DFT results

[HSE06] Ca₃Mo₂O₇ (space group Cmc2₁, #36): largest site-resolved magnetic moment = 0.98 μB, Js = 0.00 T, ferromagnetic stabilization energy relative to the lowest competing magnetic order = -102 meV per magnetic atom
[r2SCAN] Ni4Rh (space group I4/mmm): largest site-resolved magnetic moment = 0.87 μB, Js = 0.81 T, abs((N_↑ − N_↓)/(N_↑ + N_↓)) at EF = 70 %, ferromagnetic stabilization energy relative to the lowest competing magnetic order = 35 meV per magnetic atom
[r2SCAN] L12 Ti₃Al: largest site-resolved magnetic moment = 0.45 μB, Js = 0.00 T, abs((N_↑ − N_↓)/(N_↑ + N_↓)) at EF = 0.00 %, ferromagnetic stabilization energy relative to the lowest competing magnetic order = -5 meV per magnetic atom
[r2SCAN] FeNiPt₂ (space group P4/mmm, #123): largest site-resolved magnetic moment = 3.48 μB, Js = 1.11 T, abs((N_↑ − N_↓)/(N_↑ + N_↓)) at EF = 52 %
[r2SCAN] ZnCoF₆ (space group R3̄, #148): largest site-resolved magnetic moment = 3.34 μB, Js = 0.00 T, ferromagnetic stabilization energy relative to the lowest competing magnetic order = -23 meV per magnetic atom
[r2SCAN] ZrBe (space group Cmcm, #63) (remark: the magnetic order is undecided): largest site-resolved magnetic moment = 0.23 μB, Js = 0.21 T, abs((N_↑ − N_↓)/(N_↑ + N_↓)) at EF = 3 %, ferromagnetic stabilization energy relative to the lowest competing magnetic order = -1 meV per magnetic atom
[r2SCAN] MgMn₂ (space group P6₃/mmc, #194): largest site-resolved magnetic moment = 3.72 μB, Js = 0.00 T, abs((N_↑ − N_↓)/(N_↑ + N_↓)) at EF = 0.00 %, ferromagnetic stabilization energy relative to the lowest competing magnetic order = -230 meV per magnetic atom
[r2SCAN] NbMn₂NiP₂ (space group Pmc2₁, #26): largest site-resolved magnetic moment = 3.50 μB, Js = 0.51 T, abs((N_↑ − N_↓)/(N_↑ + N_↓)) at EF = 3 %, ferromagnetic stabilization energy relative to the lowest competing magnetic order = -36 meV per magnetic atom
[HSE06] MgMo₂O₄ (space group Fd3̄m, #227): largest site-resolved magnetic moment = 1.58 μB, Js = 0.00 T
[r2SCAN] V₂Cr₂C₃ (space group Cmcm, #63) (remark: the magnetic order is undecided): largest site-resolved magnetic moment = 1.70 μB
[r2SCAN] Co6Al5Si (space group Cmmm): largest site-resolved magnetic moment = 0.68 μB, Js = 0.00 T, abs((N_↑ − N_↓)/(N_↑ + N_↓)) at EF = 0.00 %, ferromagnetic stabilization energy relative to the lowest competing magnetic order = -23 meV per magnetic atom
[r2SCAN+rVV10] VTe (space group P4/nmm, #129): largest site-resolved magnetic moment = 1.75 μB, Js = 0.00 T, ferromagnetic stabilization energy relative to the lowest competing magnetic order = -113 meV per magnetic atom
[r2SCAN] Ti5Sb (space group C2/m) (remark: the magnetic order is undecided): largest site-resolved magnetic moment = 0.94 μB, Js = 0.40 T, abs((N_↑ − N_↓)/(N_↑ + N_↓)) at EF = 19 %, ferromagnetic stabilization energy relative to the lowest competing magnetic order = -1 meV per magnetic atom
[r2SCAN+U+rVV10] Mg2VO3 (space group P-3m1): largest site-resolved magnetic moment = 2.16 μB, Js = 0.00 T, ferromagnetic stabilization energy relative to the lowest competing magnetic order = -283 meV per magnetic atom
[r2SCAN+U] tetragonal spinel Cu₂GeO₄: largest site-resolved magnetic moment = 0.71 μB, Js = 0.00 T, ferromagnetic stabilization energy relative to the lowest competing magnetic order = -13 meV per magnetic atom; vs experimental value: ordered moment = 0.89 μB (for Cu, roughly, at 2 K, by neutron diffraction, on a powder)
[r2SCAN+D4] PuBr₂Cl₂ (space group Cmmm, #65) (remark: the magnetic order is undecided): largest site-resolved magnetic moment = 3.91 μB, Js = 0.29 T, ferromagnetic stabilization energy relative to the lowest competing magnetic order = 0.0 meV per magnetic atom
[HSE06] CuFe₂GaTe₄ (space group I4̄2m, #121): largest site-resolved magnetic moment = 3.52 μB, Js = 0.00 T, ferromagnetic stabilization energy relative to the lowest competing magnetic order = -75 meV per magnetic atom
[r2SCAN] monoclinic NiCo2Se4 (space group C2/m): largest site-resolved magnetic moment = 0.93 μB, Js = 0.00 T, abs((N_↑ − N_↓)/(N_↑ + N_↓)) at EF = 0.00 %, ferromagnetic stabilization energy relative to the lowest competing magnetic order = -41 meV per magnetic atom
[r2SCAN+U] Li₃MnSbO₆ (space group C2, #5): largest site-resolved magnetic moment = 2.62 μB, Js = 0.00 T, ferromagnetic stabilization energy relative to the lowest competing magnetic order = -1 meV per magnetic atom
[r2SCAN] Sm₂MnTiO₆ (space group P2₁/c, #14) (remark: 4f moments left out): largest site-resolved magnetic moment = 4.09 μB, Js = 0.00 T, ferromagnetic stabilization energy relative to the lowest competing magnetic order = -4 meV per magnetic atom
[HSE06] LiFeGeO4 (space group R3) (remark: the magnetic order is undecided): largest site-resolved magnetic moment = 3.85 μB, Js = 0.00 T, ferromagnetic stabilization energy relative to the lowest competing magnetic order = -5 meV per magnetic atom
[r2SCAN] rutile-type RuO₂: largest site-resolved magnetic moment = 0.75 μB, Js = 0.00 T, abs((N_↑ − N_↓)/(N_↑ + N_↓)) at EF = 0.00 %, ferromagnetic stabilization energy relative to the lowest competing magnetic order = -30 meV per magnetic atom
[HSE06] HfVO4 (space group C2/m) (remark: the magnetic order is undecided): largest site-resolved magnetic moment = 0.72 μB, Js = 0.00 T, ferromagnetic stabilization energy relative to the lowest competing magnetic order = 0.0 meV per magnetic atom
[r2SCAN] MAB phase Mn2AlB2 (space group Cmmm): largest site-resolved magnetic moment = 2.39 μB, Js = 0.00 T, abs((N_↑ − N_↓)/(N_↑ + N_↓)) at EF = 0.00 %, ferromagnetic stabilization energy relative to the lowest competing magnetic order = -126 meV per magnetic atom; vs experimental value: ordered moment = 0.71 μB (for Mn, 1.6 K, neutron powder diffraction)
[HSE06] Na₂MnGeS₄ (space group I4̄, #82): largest site-resolved magnetic moment = 4.31 μB, Js = 0.00 T, ferromagnetic stabilization energy relative to the lowest competing magnetic order = -5 meV per magnetic atom
[r2SCAN+U] alpha-Co₂P₂O₇ (space group P2₁/c, #14): largest site-resolved magnetic moment = 2.65 μB, Js = 0.00 T, ferromagnetic stabilization energy relative to the lowest competing magnetic order = -3 meV per magnetic atom
[r2SCAN+U] Lu₂V₂O₇ (space group P1̄, #2): largest site-resolved magnetic moment = 1.24 μB, Js = 0.15 T, ferromagnetic stabilization energy relative to the lowest competing magnetic order = 1 meV per magnetic atom; vs experimental value: Lu2V2O7 (Fd-3m): ordered moment = 0.95 μB (powder, for V, 5 K, SQUID saturation moment per V), net moment = 0.176 μB/atom (at 5 K, by magnetisation measurements, on a polycrystal)
[r2SCAN] Y₄Co (space group Fdd2, #43) (remark: the magnetic order is undecided): largest site-resolved magnetic moment = 0.13 μB, Js = 0.07 T, abs((N_↑ − N_↓)/(N_↑ + N_↓)) at EF = 44 %, ferromagnetic stabilization energy relative to the lowest competing magnetic order = 2 meV per magnetic atom
[r2SCAN] half-Heusler TiFeSb: largest site-resolved magnetic moment = 2.06 μB, Js = 0.21 T, abs((N_↑ − N_↓)/(N_↑ + N_↓)) at EF = 85 %
[r2SCAN] antiperovskite Cr₃AsN (remark: the magnetic order is undecided): largest site-resolved magnetic moment = 2.56 μB, Js = 0.21 T, abs((N_↑ − N_↓)/(N_↑ + N_↓)) at EF = 13 %, ferromagnetic stabilization energy relative to the lowest competing magnetic order = -255 meV per magnetic atom
[r2SCAN] Ni4Pt5 (space group C2/m): largest site-resolved magnetic moment = 0.99 μB, Js = 0.54 T, abs((N_↑ − N_↓)/(N_↑ + N_↓)) at EF = 70 %, ferromagnetic stabilization energy relative to the lowest competing magnetic order = 52.6 meV per magnetic atom
[r2SCAN] Mn₂GaC MAX phase (space group P6₃/mmc, #194): largest site-resolved magnetic moment = 2.38 μB, Js = 0.00 T, abs((N_↑ − N_↓)/(N_↑ + N_↓)) at EF = 0.00 %, ferromagnetic stabilization energy relative to the lowest competing magnetic order = -21 meV per magnetic atom; vs experimental value: Mn2GaC (P63/mmc): ordered moment = 1.51 μB (film, 150 nm, for Mn, 300 K, neutron diffraction)